## monoclinic MgMnWBr₇ (space group P2/c)
r2SCAN+U+rVV10 results
V/N: 32.1 Å3/atom

## orthorhombic LaTiO₂N (space group Ima2), non-spin-polarized
DFT (PBE) results
V/N: 12.5 Å3/atom

## rhombohedral Al₃PS₃ (space group R3̄m)
r2SCAN+rVV10 results
V/N: 18.2 Å3/atom

## rhombohedral Li₅AuBi₂ (space group R3̄m)
r2SCAN+rVV10 results
V/N: 21.4 Å3/atom

## tetragonal Ca₂Mn₂AsF₅ (space group I4mm)
r2SCAN+U results
V/N: 15.7 Å3/atom

## tetragonal AgAu₂I₃ (space group P4̄2₁m)
r2SCAN+rVV10 results
V/N: 31.8 Å3/atom

## trigonal Mn₃As₂ (space group P3̄m1)
r2SCAN+U results
V/N: 19.8 Å3/atom

## NiICl (space group R3m)
r2SCAN+rVV10 results
V/N: 24.4 Å3/atom

## orthorhombic NaHg₂O₂Cl (space group Cccm)
r2SCAN+rVV10 results
V/N: 19.4 Å3/atom

## RbKAu2Te2 (space group P-3m1)
r2SCAN+rVV10 results
V/N: 31.7 Å3/atom

## T-YTaO₄ (space group I4₁/a)
r2SCAN meta-GGA results
V/N: 12.3 Å3/atom
observed: YTaO4 (P2/c): volume 12.21 Å³/atom (diffraction)

## rhombohedral Cd₃In₂S₆ (space group R3)
HSEsol results
V/N: 25.5 Å3/atom